DFT results

According to rev-vdW-DF2, a two-dimensional (2D) nanosheet of CdI2-type FeBr₂ (space group P-3m1) (1-layer) has an average DOS within approximately ±0.2 eV of the Fermi level of 0.954 states/eV per atom, a spin polarisation near the Fermi level of -100 % and a largest atomic spin magnetic moment of 3.452 μ_B.

At the GGA-PBEsol level, a (11-20)-oriented surface of alpha-Bi (11.5 Å thick layer) (remark: doubtful) shows an average DOS within approximately ±0.2 eV of the Fermi level of 0.127 states/eV per atom.

At the GGA-PBEsol level, a (0001)-oriented surface of HfZr₃ (space group P6₃/mmc) (5.1 Å thick layer) shows an average DOS within approximately ±0.2 eV of the Fermi level of 1.630 states/eV per atom.

According to LDA, a (0001)-oriented surface of Mn₃Ir (space group P6₃/mmc) (4.0 Å thick layer) (remark: doubtful) has an average DOS within approximately ±0.2 eV of the Fermi level of 1.111 states/eV per atom.

According to AM05, a (100)-oriented surface of PbSi₄Ge₅ (space group I-4m2) (6.1 Å thick layer) (remark: doubtful: the cells may differ in a second way, such as a distortion that only some of them made, so their differences needn't come from the stated change) has an average DOS within approximately ±0.2 eV of the Fermi level of 0.279 states/eV per atom.

At the GGA-PBE level, rock-salt LaS (space group Fm-3m) shows an average DOS within approximately ±0.2 eV of the Fermi level of 0.552 states/eV per atom and a mean carrier speed at the Fermi energy of 7.147 10⁵ m/s.

At the r2SCAN+rVV10 level, a (001)-oriented surface of Li₂Pt₃B (space group P4₃32) (6.8 Å thick layer) shows an average DOS within approximately ±0.2 eV of the Fermi level of 0.305 states/eV per atom.

According to PBE+D3(BJ), a sheet of ZrMoS4 (space group Cm) (1 layer) has an average DOS within approximately ±0.2 eV of the Fermi level of 0.577 states/eV per atom.

According to optB88-vdW, HfZrSe₂Te₂ (space group Pm) has an average DOS within approximately ±0.2 eV of the Fermi level of 0.144 states/eV per atom.

At the GGA-PBE level, D022 VAl₃ (remark: doubtful) shows an average DOS within approximately ±0.2 eV of the Fermi level of 0.206 states/eV per atom.

At the RPBE level, a (100)-oriented surface of TiSe (space group Pnma) (6.4 Å thick layer) (remark: doubtful: the cells may differ in a second way, such as a distortion that only some of them made, so their differences needn't come from the stated change) shows an average DOS within approximately ±0.2 eV of the Fermi level of 0.861 states/eV per atom.

According to GGA-PBE, a (001)-oriented surface of C38-type MnAlGe (5.8 Å thick layer) (remark: doubtful) has an average DOS within approximately ±0.2 eV of the Fermi level of 0.445 states/eV per atom and a spin polarisation near the Fermi level of 28.70 %.

According to PBEsol+D3(BJ)+SOC, SnSTe (space group P3m1) has an average DOS within approximately ±0.2 eV of the Fermi level of 0.323 states/eV per atom.

According to GGA-PBE, a slab cut parallel to the (11-20) plane of CoFe (~9 Å thick, outermost Fe replaced by Mn) (remark: doubtful: the cells may differ in a second way, such as a distortion that only some of them made, so their differences needn't come from the stated change) has an average DOS within approximately ±0.2 eV of the Fermi level of 0.875 states/eV per atom, a spin polarisation near the Fermi level of -62.13 % and a largest atomic spin magnetic moment of 3.786 μ_B.

At the LDA level, a (11-20)-oriented surface of TaP (space group P-6m2) (8.3 Å thick layer) (remark: doubtful) shows an average DOS within approximately ±0.2 eV of the Fermi level of 0.533 states/eV per atom.

At the GGA-PBE level, a (001)-oriented surface of bcc In (9.5 Å thick layer) (remark: doubtful) shows an average DOS within approximately ±0.2 eV of the Fermi level of 0.454 states/eV per atom.

At the PW91 level, a (110)-oriented surface of CoFe₃ (space group P4/mmm) (7.9 Å thick layer) shows an average DOS within approximately ±0.2 eV of the Fermi level of 0.743 states/eV per atom, a spin polarisation near the Fermi level of -43.90 % and a largest atomic spin magnetic moment of 2.783 μ_B.

According to GGA-PBE, the (11-20) surface of Ba2PtAuAs2 (space group P-6m2) (4.5 Å film) has an average DOS within approximately ±0.2 eV of the Fermi level of 0.449 states/eV per atom.

According to GGA-PBE, ScNb₂VB₄ (space group Amm2) has an average DOS within approximately ±0.2 eV of the Fermi level of 0.472 states/eV per atom, a modulus of rigidity (Hill average) of 171.3 GPa, an E_Hill of 407.4 GPa, a polycrystalline Poisson's ratio ν (Hill average) of 0.189, an isotropic aggregate VP of 8.615 km/s and a transverse elastic wave velocity in the polycrystal of 5.335 km/s.

According to r²SCAN, the (10-10) surface of Ta2NbP3 (space group P-62m) (19.7 Å film) has an average DOS within approximately ±0.2 eV of the Fermi level of 0.268 states/eV per atom.

At the LDA level, a (11-20)-oriented surface of Ni₂AuInBi (space group P3m1) (8.7 Å thick layer) shows an average DOS within approximately ±0.2 eV of the Fermi level of 0.539 states/eV per atom.

At the r²SCAN level, a slab cut parallel to the (11-20) plane of PtCu (t_film ≈ 10 Å, surface ∥ parent {110}_cubic, outermost Cu → Ni) shows an average DOS within approximately ±0.2 eV of the Fermi level of 0.653 states/eV per atom, a spin polarisation near the Fermi level of -43.96 % and a largest atomic spin magnetic moment of 1.094 μ_B.

At the GGA-PBE level, a (110)-oriented surface of CoNiB (space group Fmmm) (5.4 Å thick layer) shows an average DOS within approximately ±0.2 eV of the Fermi level of 1.041 states/eV per atom, a spin polarisation near the Fermi level of -43.53 % and a largest atomic spin magnetic moment of 1.182 μ_B.

At the LDA level, a (10-11)-oriented surface of BaTl₂ (space group P6₃/mmc) (8.0 Å thick layer) shows an average DOS within approximately ±0.2 eV of the Fermi level of 0.760 states/eV per atom.

At the revPBE level, Zr₂PdZn (space group P4/mmm) shows an average DOS within approximately ±0.2 eV of the Fermi level of 0.817 states/eV per atom and a mean carrier speed at the Fermi energy of 3.521 10⁵ m/s.

At the GGA-PBEsol level, BeNi (space group Pm-3m) shows an average DOS within approximately ±0.2 eV of the Fermi level of 0.482 states/eV per atom and a mean carrier speed at the Fermi energy of 4.303 10⁵ m/s.

In experiments on FeAl (Pm-3m), the ordered moment is 0 μB (for Fe). According to LDA, CsCl-type FeAl has an average DOS within approximately ±0.2 eV of the Fermi level of 1.101 states/eV per atom, a mean carrier speed at the Fermi energy of 3.198 10⁵ m/s, a spin polarisation near the Fermi level of -63.58 % and a largest atomic spin magnetic moment of 0.690 μ_B.

According to LDA, a (11-20)-oriented surface of SrLaGe₄ (space group P6/mmm) (4.4 Å thick layer) has an average DOS within approximately ±0.2 eV of the Fermi level of 0.423 states/eV per atom.

According to r²SCAN, a (110)-oriented surface of MnFePdSi (space group F-43m) (8.2 Å thick layer) has an average DOS within approximately ±0.2 eV of the Fermi level of 0.556 states/eV per atom, a spin polarisation near the Fermi level of -0.31 % and a largest atomic spin magnetic moment of 3.866 μ_B.

At the rev-vdW-DF2 level, a (11-20)-oriented surface of Co₂NiSi₆ (space group P-3m1) (7.5 Å thick layer) shows an average DOS within approximately ±0.2 eV of the Fermi level of 0.531 states/eV per atom.

At the GGA-PBEsol level, a (010)-oriented surface of PtPdSi₂ (space group Pmc2₁) (6.1 Å thick layer) shows an average DOS within approximately ±0.2 eV of the Fermi level of 0.504 states/eV per atom.

According to GGA-PBEsol, BiPd (space group P6₃/mmc) has an average DOS within approximately ±0.2 eV of the Fermi level of 0.478 states/eV per atom and a mean carrier speed at the Fermi energy of 8.554 10⁵ m/s.